rhombohedral BaSnAs2O6 (space group R-3m) was studied in DFT (PBEsol), where its volume per atom equals 15 Å³ per atom. Within PBEsol ΔSCF, scaled to measurement, monoclinic Ca2YF7 (space group C2) (site: Ca1) is found to have a predicted lowest Ce³⁺ 4f → 5d excitation energy of 3.96 eV. rhombohedral ordered ZnTe0.5Se0.5 (space group R3m) was studied in r2SCAN+rVV10, where its heat of formation equals -0.7 eV per atom. Ga4AsSb3 at +2% strain was studied in DFT (PBEsol), where its energy relative to the constituent binaries equals 22.1 meV atom⁻¹. Within HSE06 hybrid DFT, CuAu-ordered Ga0.5Al0.5As is found to have a theoretical minimum direct band gap of 1.97 eV. hexagonal SrCuSi (space group P6_3/mmc) was studied in DFT (PBEsol), where its ρ equals 4.52 g/cm³ and its N(EF) equals 0.74 per eV per atom. A H interstitial defect in monoclinic Li2ZrTe3 (space group C2/m) was studied in BEEF-vdW, where its H binding energy (one added atom) equals -0.88 eV, its ΔV_rel(H_i) equals -2.3 Å3 and its change in total cell magnetisation on addition of one hydrogen atom equals 0.00 Bohr magnetons. Within HSE06, with the vacuum from r2SCAN+rVV10, the (100) surface of K2AgP (space group Cmcm) is found to have an ionisation energy (IE) of the most stable crystal face calculated with HSE06 of 2.23 eV and a depth of the HSE06 conduction band minimum below the vacuum level of 0.40 eV.